Simulation summary

r²SCAN run on monoclinic ordered Mg0.4Zn0.6S in C2, monoclinic finished: V/N = 20.8 Å^3/atom
r²SCAN+U run on orthorhombic SrNb2O6 in Amm2, orthorhombic finished: V/N = 13.8 Å^3/atom [expt.: SrNb2O6 (P21/c): volume 13.18 Å³/atom (diffraction)]
r²SCAN run on triclinic Cs5MnO4 in P-1, triclinic finished: V/N = 26.6 Å^3/atom
r²SCAN+U run on monoclinic FeS2O6F2 in C2, monoclinic finished: V/N = 13.4 Å^3/atom